DFT results

HgZn3S2Se2 (space group Amm2) by DFT-LDA => calculated largest gap near E_F 0.828 eV, calculated energy of the lowest unoccupied state relative to the highest occupied state 0.828 eV
AlBN₂ (space group No. 156), carbon substitutional on nitrogen (next to 1 Al and 3 B), 12.5% C doping, -1% biaxial strain in the (0001) plane by DFT (PBEsol) => calculated largest gap near E_F 3.222 eV, calculated energy of the lowest unoccupied state relative to the highest occupied state 0.000 eV
In₂Sc₃N₅ (space group No. 166), tin substitutional on indium, on 1 of 6 sublattice sites by optB88-vdW (remark: doubtful: it includes the strain energy of another functional's geometry) => substitution energy 1.1 eV
PtNi (space group No. 166) by DFT (PBE) => E_f -0.1 eV/atom [experiment: PtNi (P4/mmm): formation enthalpy -19 kJ/mol (298 K, calorimetry)]
cotunnite (PbCl2) (space group Pnma) by DFT (PBEsol) => volume per atom 26 Å^3/atom [experiment: volume 25.91 Å³/atom (diffraction)]
As₂Sb₂SeTe₄S, two-dimensional structure by HSE06@PBE => calculated E_g 0.9 eV
TaMoSe2Te2 (space group P-6m2), Cl substituting for Te, 1 in 8 by rev-vdW-DF2 => cell parameter a 3.464 Å, unit cell dimension c 13.26 Å, mean dopant-site bond length (CN = 3) 2.476 Å, relative change in volume per atom -2.571 %
rocksalt titanium monocarbide, (001) facet, 8.6 Å thick by DFT (PBE) => workfunction 4.4 eV [experiment: work function 3.8 eV ((001) face, experiment quoted from Oshima et al.)]
GaAlIn₄As₂Sb₄ (space group No. 8) by PET-OMat-S (machine-learned potential) => volume per atom 32 Å^3/atom
rutile SnO2 (space group P42/mnm) by r2SCAN+rVV10 => calculated largest gap near E_F 1.567 eV, calculated energy of the lowest unoccupied state relative to the highest occupied state 1.567 eV [experiment: band gap 3.6 eV (tetragonal)]
PdTa₂S₆, two-dimensional structure by DFT (PBEsol) => workfunction 5.5 eV
Al₄YLa₃O₁₂ (space group No. 229) by BLYP => effective mass of electrons 0.64 m_e
InLu₂SbO₆ (space group No. 146) by DFT (PBEsol) => hole effective mass (harmonic mean over directions) 2.236 m_e, Voigt–Reuss–Hill shear modulus 50.44 GPa, Young's modulus (Voigt–Reuss–Hill average) 134.7 GPa, maximum phonon frequency at Γ (simulation cell) 597.7 cm-1, energy of mixing ΔE_mix (reference states: LuSbO₃ and LuInO₃, both in space group R-3) 39.68 meV per atom, ν (Hill average) 0.335
corundum (aluminum oxide), (0001) facet, 8.7 Å thick by r2SCAN+D4 => calculated E_g (direct) 5.699 eV [experiment: bulk Al2O3 (sapphire, R-3c): band gap 9.0 eV]
aluminium tantalate (space group No. 12), (100) facet, 11.6 Å thick by HSE06@PBE => electron affinity 2.9 eV
CoFe3 (space group P4/mmm), (110) surface, 4.0 Å film by PW91 => workfunction 4.5 eV
AlGa₂As₃ (space group No. 156), neutral gallium-site vacancy (site 1 of 2), periodic cell with 24 atoms by DFT (PBE) => average outward displacement of the defect's nearest neighbors -0.172 Å, greatest distance moved by any host atom 0.196 Å
CsRbTl2Bi4O8 (space group C2) by DFT (PBE) => energy of mixing ΔE_mix (reference states: RbTlBi₂O₄ and CsTlBi₂O₄, both in space group C2) 1.512 meV per atom
Sn₅Ge₃ (space group No. 215), aluminum substitutional on germanium, on 1 of 12 sublattice sites by PET-OMAD-S (machine-learned potential) => substitution energy 0.3 eV
SiC (space group Cm), Al substituting for Si (site 6 of 6), 1 in 12 by DFT (PBEsol) => cell parameter a 16.12 Å, lattice parameter b 3.084 Å, unit cell dimension c 5.488 Å, mean dopant-site bond length (CN = 3) 1.952 Å, relative change in volume per atom 1.023 %
Sr₃As₄ (space group No. 43), (010) facet, 13.3 Å thick by WC => ionization potential (IP) 3.4 eV
Bi3SbSeTe5 (space group Cm), (010) surface, 4.3 Å film by DFT (PBE) => electron affinity 3.5 eV
ZrHfPbBaO₆ (space group No. 47) by revPBE (remark: doubtful) => effective mass of electrons 0.67 m_e
In₃PAsSb (space group No. 44), (100) facet, 10.9 Å thick by DFT (PBE) => electron affinity 4.1 eV